Calculated properties

Crystal  Space group  Case  Method  Result  experimental value
Sr2CoFeF9  P2_1  -  PBE+U  magnetic moment per atom 0.15 μ_B/atom  -
HfZr3Si4O4  I4mm  -  r2SCAN  density ρ 6.622 g cm⁻³; mean NN distance 2.236 Å; unit cell dimension a 4.659 Å; c-axis length 14.52 Å; mean first-shell distance at the O site 2.493 Å  -
CoPt2Si6  I4/mmm  -  PW91  calculated band gap 0.00 eV  -
CdSn2GeO4  Cm  -  rev-vdW-DF2  effective mass of electrons 0.58 m_e  -
Zn8S5Se3  P3m1  -1% uniaxial strain along [1-100]  PBEsol  effective mass of electrons 0.14 m_e  -
La3Co4Si4  Immm  -  PBE  unit cell dimension a 4.054 Å; b lattice parameter 4.147 Å; c-axis length 23.77 Å  -
SiCN2H5BrCl2  Pmm2  at 2 GPa  rev-vdW-DF2  longest C–X distance (X = first-shell neighbor) 1.090 Å; volume change -7.732 %  -
akimotoite (MgSiO3)  -  -  PBE+D3(BJ)  average volume per atom 9.0 A^3/atom  volume = 8.75 Å³/atom (diffraction)